Computed values

GaTi [R3̄m] | DFT-PBEsol | volume: 15.4 Å³ per atom
ScInGa₂O₆ [R3] | DFT-PBEsol | volume: 10.8 Å³ per atom
Fe3CoPtNi [P3m1] | PET-OMat-S (machine-learned potential) | volume: 12.2 Å³ per atom
ordered CoGe₀.₅Si₀.₅ [P2₁] | PET-OMat-S (machine-learned potential) | volume: 11.7 Å³ per atom
AlBN₂ [P3m1] | PET-MAD-S 1.6 (machine-learned potential) | volume: 8.2 Å³ per atom
tetragonal perovskite barium titanate | PET-OMat-S+D3(BJ) (machine-learned potential) | volume: 13.1 Å³ per atom [experimental value: volume 12.86 Å³/atom (diffraction)]
ordered NbAs₀.₅P₀.₅ [Imm2] | PET-OMat-S (machine-learned potential) | volume: 17.0 Å³ per atom
ordered TaNSe₀.₅S₀.₅ [P4mm] | DFT-r2SCAN | volume: 13.4 Å³ per atom